We ran BLYP on ThSi in Pnma and found that its volume per atom is 26 Å3/atom. Measurements on it find a volume of 24.08 Å³/atom (diffraction).
When Cr2N in P-31m is calculated with PET-OMat (a learned potential that was trained on PBE), at its own relaxed structure and not DFT's, the volume per atom is 10 Å3/atom. In experiments on it, the volume is 9.97 Å³/atom (diffraction).
We ran revTPSS on LaPdBi in F-43m and found that its volume per atom is 27 Å3/atom.
When alpha-ZrSi is calculated with r2SCAN, the volume per atom is 18 Å3/atom. Experimentally, ZrSi (Pnma) has a volume of 17.41 Å³/atom (diffraction).
We ran HSE06 on InSb2S4Cl in C2/m and found that its volume per atom is 26 Å3/atom. Experimentally, it has a volume of 24.32 Å³/atom (293 K, diffraction).
When AlB2-type MgB2 in P6/mmm is calculated with BLYP, the volume per atom is 10 Å3/atom. In the lab, it shows a volume of 9.68 Å³/atom (diffraction).
When Na3Li(SO4)2·6H2O in R3c is calculated with rev-vdW-DF2, the volume per atom is 10 Å3/atom.
We ran revTPSS on siderite (FeCO3) and found that its volume per atom is 10 Å3/atom. In the lab, FeCO3 (R-3c) shows a volume of 9.76 Å³/atom (diffraction).